Computed values

According to BEEF-vdW, HfTiO4 (Cmmm) (fixed HfGeO4 cell) has a bulk elastic modulus of 247 GPa. As measured, HfTiO4 (columbite-type (alpha-PbO2), disordered cations, Pbcn) has a bulk modulus of 147 GPa (ceramic, 300 K, high-pressure x-ray diffraction).
According to DFT-r2SCAN, Ga5P2AsSb2 (I-4m2) (fixed In5P2AsSb2 cell) has a bulk elastic modulus of 20 GPa.
At the MACE-MPA-0 (machine-learned potential) level, NbPtIn (P-62m) shows a bulk elastic modulus of 151 GPa.
At the DFT-r2SCAN level, IrAsF6 (R-3) shows a bulk elastic modulus of 39 GPa.
According to MACE-MPA-0 (machine-learned potential), CrW3C2N2 (P3m1) has a bulk elastic modulus of 407 GPa.
At the MACE-MPA-0 (machine-learned potential) level, Ni2AgAl4 (R3m) shows a bulk elastic modulus of 103 GPa.
At the DFT-HSE06 level, Cs3SO4H (P-43m) (fixed Cs3SO4F cell) shows a bulk elastic modulus of 21 GPa.
According to DFT-r2SCAN, Ta2Ir (I4/mmm) has a bulk elastic modulus of 255 GPa.